Calculated properties

compound; space group; case; functional; remark; result; lab value
α-CdP2; -; -; HSEsol; -; net spin moment 0.00 μB/atom; -
O3PbTe; P41, tetragonal; -; r2SCAN meta-GGA; -; V/N 17.2 A^3/atom; O3PbTe (C2/c): volume = 17.79 Å³/atom (diffraction)
HgSiF6; R-3; -; r2SCAN meta-GGA; -; bulk modulus 32 GPa; -
Al5Ga2P5S3; Pmc21, orthorhombic; -; r2SCANh; -; calculated band-gap energy 3.04 eV; -
(001)-oriented Mg3Sb2 surface; C2/m, monoclinic; -; r2SCAN meta-GGA; -; ionisation energy 4.23 eV; Mg3Sb2 (P-3m1): ionisation energy = 3.8 eV (photoemission threshold)
Al4NiO8Zn; F-43m, cubic; -; r2SCAN+U; -; "maximum local magnetic moment 1.68 μ_B; μ_0M_s 0.00 T; energy advantage of parallel spin alignment over the best alternative arrangement -2 meV per magnetic atom"; -
AlGa2N3; Cmc21, orthorhombic; -; Boltzmann equation in r2SCAN; -; "relative coherence contribution to the lattice thermal conductivity at room temperature (BTE, r2SCAN) 0.10 %; highest-to-lowest directional ratio of lattice thermal conductivity κ_l at room temperature obtained by solving the BTE with r2SCAN force constants 1.09; minimum over directions of the lattice thermal conductivity κ_l at room temperature from r2SCAN Boltzmann transport 113.69 W/m-K; mean relative phonon linewidth at room temperature (BTE, r2SCAN) 0.32 %; lattice thermal conductivity (κ_xx + κ_yy + κ_zz)/3 at room temperature in r2SCAN 119.6 W/m-K"; -
Tc2TiV; Fm-3m, cubic; -; r2SCAN meta-GGA; -; bulk modulus 243 GPa; -
LiCuO2; R-3m; -; r2SCAN+U; -; "maximum local magnetic moment 0.98 μ_B; μ_0M_s 0.00 T; energy advantage of parallel spin alignment over the best alternative arrangement -11 meV per magnetic atom"; -
GeO6Si2; C2, monoclinic; gap: G0W0, wavelength: 589, thickness: 500; r2SCAN with independent particles and G0W0's gap, at 589 nm; -; "refractive index n at 589 nm (below the direct band gap) 1.53; double refraction at 589 nm (if that is longer than the direct-gap wavelength) 0.008"; -
(211)-oriented GeSn3 surface; P-4m2, tetragonal; -; r2SCAN meta-GGA; -; surface energy 0.73 J/m²; -
In6LaSn6Te18Tl3; R32, rhombohedral; -; r2SCAN+rVV10; -; bulk modulus 19 GPa; -
(111)-oriented RbSb2Zn2 surface; Pnma, orthorhombic; -; r2SCAN meta-GGA; -; surface energy 0.39 J/m²; -
Bi2Hg4TaO3F7; Pc; -; r2SCAN+rVV10; -; "density 9.89 g/cc; energy above the lowest-energy combination of other phases 48 meV/atom; cohesion energy 3.88 eV atom⁻¹; DOS at the Fermi level 0.06 per eV per atom"; -
Au2KTl; Pmma, orthorhombic; -; r2SCAN, intrinsic part, bands filled at 300 K; -; "spin Hall conductivity (r2SCAN) 108 ħ/e S/cm; collinear spin Hall conductivity from r2SCAN with spins parallel to the spin current 217 ħ/e S/cm"; -
BePtS; Pca21; (010) surface; r2SCAN meta-GGA; -; ionisation energy 4.86 eV; -
Li2O4W; P2/c, monoclinic; -; r2SCAN meta-GGA; -; V/N 10.5 A^3/atom; Li2O4W (C2/c): volume = 10.36 Å³/atom (diffraction)
(110)-oriented CuLiTe surface; F-43m, cubic; -; r2SCAN meta-GGA; -; ionisation energy 4.17 eV; -
CsKP2Pd; Cmcm, orthorhombic; -; r2SCAN+rVV10; -; ΔE_f -0.67 eV atom⁻¹; -
Ca3H3S; P3m1, trigonal; -; a learned potential, on a structure that the potential relaxed and DFT didn't; -; "equilibrium volume V_0 from ML force field relaxation only (no DFT relaxation) 18.13 A^3/atom; MLIP formation energy (MLIP-relaxed structure, no DFT relaxation) -0.892 eV atom⁻¹; ΔE_MLIP vs. competing phases (MLIP-relaxed, not DFT-relaxed) 223 meV/atom"; -
(10-12)-oriented Ge2Te3 surface; P-31m, trigonal; -; r2SCAN meta-GGA; -; surface energy 0.13 J/m²; -
As4BrPrSr2Y2; P63/mmc, hexagonal; -; HSE06 hybrid DFT; 4f levels left out; calculated min. direct gap 1.24 eV; -
HfO4Zr; P-1, triclinic; -; r2SCAN meta-GGA; -; net spin moment 0.00 μB/atom; -
MgZr3P4; Pm-3m; -; r2SCAN meta-GGA; -; V/N 18.7 A^3/atom; -
Au5In3La3Rh; P3m1, trigonal; -; r2SCAN meta-GGA; -; bulk modulus 69 GPa; -
BaPdF4; I4/mcm; -; r2SCAN+rVV10; -; "density 5.19 g/cc; energy above the lowest-energy combination of other phases 11 meV/atom; cohesion energy 4.51 eV atom⁻¹"; BaPdF4 (KBrF4 type, I4/mcm): density = 5.17 g/cm³ (pycnometry)
NaLi2Ca3Mg3SbAs2Te3; P31m; -; TASK; -; calculated TASK lowest direct band gap minus fundamental band gap 0.38 eV; -
IrTaO4; P-421m; (110) surface; r2SCAN meta-GGA; -; surface energy 1.37 J/m²; -
hexagonal BaO3Ti; -; -; HSE06 hybrid DFT; without LO-TO splitting; maximum zone-center phonon frequency (no LO-TO splitting) 795 cm-1; BaO3Ti (P4mm): highest zone-centre phonon = 519 cm⁻¹ (polycrystal, Raman)
CuS3TiTl; Cmcm, orthorhombic; -; r2SCAN meta-GGA; -; ΔE_f -0.99 eV atom⁻¹; -
Al4GeO8; P42/nnm; -; r2SCAN meta-GGA; -; bulk modulus 207 GPa; -
B3Fe2W; Cmcm, orthorhombic; -; r2SCAN meta-GGA; -; ΔE_f -0.26 eV atom⁻¹; -